First-principles data

RPBE predicts that HfZrN2 (P4/mmm) has a cell volume per atom of 12 Å3/atom.
GFN1-xTB (tight binding) predicts that Si₂GeSn (R3m, rhombohedral) has a cell volume per atom of 25 Å3/atom.
Stillinger-Weber (force field) gives CdZnTe₂ (R3m, rhombohedral) a cell volume per atom of 31 Å3/atom.
vdW-DF-C09 predicts that wurtzite GaP (-1.2% [112̄0] uniaxial strain) has a cell volume per atom of 21 Å3/atom. Experimentally, unstrained GaP (F-43m) has a volume of 20.24 Å³/atom (diffraction).
PET-MAD-S 1.6 (machine-learned potential) gives Cd₂TiSnO₆ (R3, rhombohedral) (-1.6% (0001) biaxial strain) a cell volume per atom of 12 Å3/atom.
PET-MAD-S 1.6+D3(BJ) (machine-learned potential) gives WMoSe₄ (P6̄m2, hexagonal) (+3% (0001) biaxial strain) a cell volume per atom of 22 Å3/atom.
DFT (PBE) predicts that gamma-TiFeH₂ (Cmmm, orthorhombic) (-2.4% (001) biaxial strain) has a cell volume per atom of 7 Å3/atom. Measurements on unstrained TiFeH2 (P2/m) find a volume of 7.78 Å³/atom (diffraction).
DFT (PBE) gives Ta2TiC3 (P-3m1) (-0.75% biaxial strain in the (11-20) plane) a cell volume per atom of 11 Å3/atom.
DFT-LDA predicts that Ni₃Cu₃Sn₂ (Pmm2, orthorhombic) (+2.4% (001) biaxial strain) has a cell volume per atom of 13 Å3/atom.
DFT (r2SCAN) predicts that Ba2SrHfTi2O9 (Cmmm) (-1% biaxial strain in the (001) plane) has a cell volume per atom of 13 Å3/atom.
PBEsol+D3(BJ) predicts that Cd₂Cl₃Br (P6̄m2, hexagonal) has a cell volume per atom of 30 Å3/atom.
DFT (r2SCAN) gives Ni (Fm3̄m, cubic) a cell volume per atom of 11 Å3/atom. In experiments on it, the volume is 10.94 Å³/atom (diffraction).
DFT (r2SCAN) predicts that GaPO₄ (I4̄, tetragonal) (+3.6% [110] uniaxial strain) has a cell volume per atom of 15 Å3/atom. Measurements on unstrained GaPO4 (P3121) find a volume of 12.74 Å³/atom (293 K, diffraction).
DFT (PBE) gives Li2FeCoP2 (P-4m2) a cell volume per atom of 13 Å3/atom.
MACE-MPA-0 (machine-learned potential) predicts that Cs2CuF6 (Fm-3m) (-1% uniaxial strain along [111]) has a cell volume per atom of 23 Å3/atom. Measurements on unstrained Cs2CuF6 (Fm-3m) find a volume of 19.41 Å³/atom (diffraction).
r²SCAN+D3(BJ) predicts that TiSn₂SSe₅ (P3m1, trigonal) (+3% [112̄0] uniaxial strain) has a cell volume per atom of 25 Å3/atom.